Calculated properties

Crystal	Symmetry	System	observed	Theory	Remark	Result
CoCuAl2	P4/mmm	-	-	PBEsol	-	density of states within about 0.2 eV of the Fermi energy 0.526 states/eV per atom; ⟨v$_F$⟩ 4.458 10⁵ m/s; near-E$_F$ spin polarization -9.89 %; isotropic shear modulus μ (Hill approximation) 71.08 GPa; E$_{VRH}$ 186.0 GPa; c$_{11}$ 294.3 GPa
MgGa2	R-3m	-	MgGa2 (P63/mmc): volume 19.01 Å³/atom (diffraction)	SevenNet-0 (machine-learned potential)	-	cell volume per atom 21.9 Å³/atom
tetragonal PdTa	P4/nmm	-	-	HSE12s	-	density of states within about 0.2 eV of the Fermi energy 0.385 states/eV per atom; ⟨v$_F$⟩ 5.756 10⁵ m/s
SrCaZrPbO6	R3	-	-	r2SCAN	-	orientationally averaged electronic relative permittivity ε$_r$,∞ 4.544; directionally averaged long-wavelength refractive index 2.132; extraordinary minus ordinary refractive index -0.042
orthorhombic AgNa$_2$Cl$_3$	Immm	-2% biaxial strain parallel to (001)	-	PET-OMat-S+D3(BJ) (machine-learned potential)	-	softest optical mode frequency at q = 0 (negative if unstable) 58.10 cm^-1
orthorhombic NiPt$_5$Si$_3$	Amm2	-	-	PET-OMat-S (machine-learned potential)	-	ΔE$_f$ -0.64 eV atom⁻¹
orthorhombic Li$_3$Na$_3$TePo$_2$	Imm2	-	-	WC	-	calculated bandgap energy 1.70 eV
LiMgBN2	I-4m2	-	-	PBEsol	-	softest optical mode frequency at q = 0 (negative if unstable) 248.3 cm^-1; directionally averaged lattice thermal conductivity κ$_L$ at 300 K 30.97 W/m-K; κ$_L$ (⊥ c, 300 K) 35.33 W/m-K; c-axis lattice thermal conductivity at 300 K 22.27 W/m-K; average lattice thermal conductivity of the isotopically pure crystal at 300 K 31.83 W/m-K
tetragonal Sn$_2$Hf	I4/mmm	-	-	r2SCAN	-	cell volume per atom 22.6 Å³/atom
RbTcF6	Fm-3m	-	-	LDA	-	calculated bandgap energy 0.00 eV
orthorhombic Zn$_4$Cs$_4$As$_3$P	Imm2	-	-	MACE-MPA-0 (machine-learned potential)	-	isotropic shear modulus μ (Hill approximation) 18.91 GPa; E$_{VRH}$ 46.41 GPa; ω$_{max}$(Γ) of the simulation cell 260.5 cm^-1; formation energy referenced to the P63/mmc phases of CsZnP and CsZnAs 3.557 meV per atom; ν (Hill average) 0.227; longitudinal wave velocity of the polycrystalline aggregate 3.405 km/s
In2Al2N3Sb	Pm	+3% biaxial strain in the (100) plane	-	PBEsol	without LO-TO splitting	highest Γ-point phonon frequency 681 cm^-1